Calculated properties

Within TPSSh, AlLaTeSe (Pm) (m/n superlattice, m = 1, n = 1) is found to have a theoretical bandgap of 0.84 eV. Within DFT-PBEsol, InCu₂Cr (Fm3̄m) is found to have a mean atomic volume of 14.3 Å³ per atom. Within optPBE-vdW, Ga₂InCuLa (Imm2) (remark: doubtful: it includes the strain energy of another functional's geometry) is found to have an E_form of -0.46 eV atom⁻¹. Cr₄BC (P4/nbm) (m/n superlattice, m = 1, n = 1) was studied in SevenNet-0 (machine-learned potential), where its mean atomic volume equals 9.1 Å³ per atom. Within MACE-MPA-0 (machine-learned potential), FeNbZr (P4/mmm) (m/n superlattice, m = 1, n = 1) is found to have a bulk modulus B of 145 GPa. Within hybrid DFT (HSE06), Pt₃TaMg₂ (P4/mmm) is found to have a DOS near EF (about ±0.4 eV) of 0.335 states/eV per atom. CsSbS₂ (R3m) was studied in hybrid DFT (HSE06), where its conduction-band effective mass equals 0.24 m_e. ZnAlY₆Mg₄ (P2/m) (m/n superlattice, m = 1, n = 1) was studied in MS1, where its DOS near EF (about ±0.4 eV) equals 0.836 states/eV per atom. GaCoGe (Pnma) was studied in DFT (r2SCAN), where its lattice parameter a equals 7.769 angstrom, its lattice parameter b equals 3.977 angstrom, its c-axis length equals 5.575 angstrom, its mass density equals 7.761 g/cm³, its mean NN distance equals 2.383 angstrom and its average distance d_avg from Ga to the 10 nearest atoms equals 2.655 angstrom. PbSnO₂ (Pma2) (m/n superlattice, m = 1, n = 1) was studied in evGW0@PBEsol, where its theoretical bandgap equals 2.08 eV. Within hybrid DFT (HSE06), Sn₂GaY₂ (Immm) is found to have a theoretical bandgap of 0.00 eV. Within r2SCAN+rVV10, a sheet of TaSe2 (remark: doubtful: it includes the strain energy of another functional's geometry) is found to have an E_form of -0.82 eV atom⁻¹. Within WC, AISe (Pmn2₁) is found to have a DOS near EF (about ±0.4 eV) of 0.099 states/eV per atom. Within DFT (r2SCAN), Cr₅Ge (Cmmm) is found to have an E_form of 0.19 eV atom⁻¹. Within DFT (r2SCAN), CoCr₃NbTa (P2/m) (m/n superlattice, m = 1, n = 1) is found to have a DOS near EF (about ±0.4 eV) of 0.886 states/eV per atom, a degree of spin polarisation around EF of -5.22 % and a largest atomic spin magnetic moment of 1.444 Bohr magnetons. YCaSeS (P4mm) (m/n superlattice, m = 2, n = 2) was studied in DFT (r2SCAN), where its DOS near EF (about ±0.4 eV) equals 0.288 states/eV per atom. Within revTPSS, potassium ytterbium selenide (P6₃/mmc) is found to have a conduction-band effective mass of 0.51 m_e. Heusler AlNi₂Ta was studied in EAM (force field), where its polycrystalline shear modulus in the Voigt-Reuss-Hill approximation equals 28.16 GPa, its E_Hill equals 78.70 GPa, its stiffness matrix element C11 equals 137.3 GPa, its stiffness matrix element C12 equals 123.5 GPa, its stiffness matrix element C44 equals 64.50 GPa and its ν (Hill average) equals 0.398. RbZnP (P63/mmc) was studied in DFT (LDA), where its E_form equals -0.46 eV atom⁻¹. Within DFT (r2SCAN), NiGdGe (P6₃/mmc) (remark: doubtful: it includes the strain energy of another functional's geometry) is found to have an E_form of -0.73 eV atom⁻¹. Within HSE06+D3(BJ), PdTe2 (P-3m1) is found to have a bulk modulus B of 82 GPa. Experimentally, it has a bulk modulus of 62.9 GPa (trigonal layered CdI2-type, powder, 300 K, high-pressure XRD). Within hybrid DFT (HSE06), Sc₆SiGeS₄ (Pmmn) (m/n superlattice, m = 2, n = 2) is found to have a theoretical bandgap of 0.00 eV. wurtzite indium monophosphide (P6₃mc) was studied in DFT-PBEsol, where its mean atomic volume equals 25.4 Å³ per atom. Experimentally, InP (F-43m) has a volume of 25.27 Å³/atom (diffraction). Within PET-MAD-S 1.6 (machine-learned potential), GaInAu₂Hf₂ (R3m) (m/n superlattice, m = 1, n = 1) is found to have a polycrystalline shear modulus in the Voigt-Reuss-Hill approximation of 35.86 GPa, an E_Hill of 98.22 GPa, a ν (Hill average) of 0.369, an aggregate compressional wave velocity VP of 3.756 km s⁻¹, a polycrystalline shear wave velocity of 1.709 km s⁻¹ and a θD from the mean sound velocity of 207.6 K.